Simulation summary

Calculations on Re₃WO₁₂ [No. 25] (under uniaxial strain of +1.6% in the [100] direction, other dimensions fixed) with rVV10 yield a mean distance to the nearest neighbour of 1.826 Å, a shortest distance from W to its first shell of neighbours of 1.713 Å and a longest distance from W to its first shell of neighbours of 1.999 Å.
With GW (G₀W₀@PBE), we obtain for SnHfZnMgO₆ [No. 146] ([0001] axis strained uniaxially by +2.4%) a computed smallest direct gap of 4.949 eV.
With r²SCAN, we obtain for W2MoS6 [P3m1] (-3% biaxial strain in the (0001) plane) a computed band gap of 1.2 eV.
Calculations on rutile MnF2 [P42/mnm] with r2SCAN0 yield a computed band gap of 6.1 eV. Experimentally, it has a band gap of 9.0 eV (rutile).
With GGA-PBEsol, we obtain for 3R-AlCuO₂ (-2.4% isotropic strain within the (0001) plane) a computed band gap of 1.8 eV.
With GGA-PBEsol, we obtain for Mg₂KRbF₆ [No. 123] (remark: doubtful) a hole mass (harmonic mean over directions) of 2.475 m_e.
Calculations on Sc2InN3 [I4/mmm] (-1.5% biaxial strain in the (001) plane, other dimensions held) with revPBE yield a computed smallest direct gap of 0.587 eV.
Calculations on LiBaGaF6 [P-31m] with PBE+D3(BJ) (remark: doubtful: it includes the strain energy of another functional's geometry) yield an energy relative to the P-31c order of 302.9 meV/atom.
Calculations on Ge₃Si [No. 156] with MS2 yield a computed smallest direct gap of 0.449 eV.
Calculations on Cd₂SeTe [No. 115] (+2% isotropic strain within the (001) plane) with PET-MAD-S 1.6 (machine-learned potential) yield a volume of 32 Å³ per atom.
With r2SCAN+rVV10, we obtain for AlB₃N₃As [No. 156] (2 GPa) a computed band gap of 0.0 eV.
Calculations on VMo₂WS₈ [No. 25] (under biaxial strain of -2.25% in the (100) plane, other dimensions fixed) with GGA-PBE yield a density of states within about 0.4 eV of the Fermi level of 0.243 states/eV per atom.
With GGA-PBE, we obtain for NiCo₄Fe₅ [No. 123] a net moment of 2.2 μB per atom. Experimentally, NiCo4Fe5 (alloy, Im-3m) has a saturation moment per atom of 2.126 μB (300 K, VSM saturation at room temperature).
With PBE+D3(BJ), we obtain for CaBaF₄ [No. 166] an energy of formation of -4.1 eV per atom.
With GGA-PBE, we obtain for SnTiS₄ [No. 7] (-1.2% isotropic strain within the (001) plane) (remark: doubtful: the gap is so narrow that the bands may be crossed or inverted) a computed band gap of 0.1 eV.
Calculations on In₂PAs [No. 115] with MACE-MPA-0 (machine-learned potential) (remark: without LO-TO splitting) yield a top optical phonon of 288 cm⁻¹.
Calculations on CSi7 [I-42m] with GFN1-xTB (tight binding) yield an elastic constant C33 of 158.4 GPa, an elastic constant C44 of 71.89 GPa, a Poisson's ratio (Hill average) of 0.278, a Vickers hardness (empirical estimate) of 8.523 GPa, a longitudinal speed of sound in a polycrystal of 8.909 km/s and a transverse speed of sound in a polycrystal of 4.941 km/s.
With DFT-LDA, we obtain for GaCuS₂ [No. 156] a density of states within about 0.2 eV of the Fermi level of 0.154 states/eV per atom and a mean Fermi velocity of 2.316 10⁵ m/s.
With MACE-MPA-0 (machine-learned potential), we obtain for SnIn2SiO6 [I4/m] (remark: without LO-TO splitting) a top optical phonon of 692 cm⁻¹.
With PBE+D3(BJ), we obtain for CdI2-type PtSe₂ (-1% isotropic strain within the (0001) plane) a strain normal to the (0001) plane of 1.459 %.
Calculations on Zr2Cr2WRe [C2/m] with GGA-PBEsol yield a density of 11.26 g/cm³, a mean distance to the nearest neighbour of 2.710 Å, a lattice constant a of 8.926 Å, a lattice constant b of 5.114 Å, a lattice constant c of 5.215 Å and a β of the conventional cell of 125.6 °.
Calculations on Al₂InAsP₂ [No. 8] with PET-MAD-S 1.6 (machine-learned potential) (remark: without LO-TO splitting) yield a top optical phonon of 430 cm⁻¹.
Calculations on Al₃Co [No. 166] with PET-OMat-S (machine-learned potential) yield an energy of formation of -0.2 eV per atom. As measured, Al3Co (phase not stated) has a formation enthalpy of -36.4 kcal/mol (298 K).
Calculations on cubic TiBaO₃ [No. 221] with WC yield a volume of 13 Å³ per atom. Measurements on TiBaO3 (Pm-3m) find a volume of 12.87 Å³/atom (diffraction).